Q: What does HSE give for a (11-20)-oriented surface of In3AlP4 in R-3m, no. 166 (7.6 Å thin film)?
A: The calculated band gap E_g is 0.00 eV.
Experiment gives In3AlP4 (alloy, P63mc) a band gap of 2.05 eV (nanostructure, 300 K, cathodoluminescence).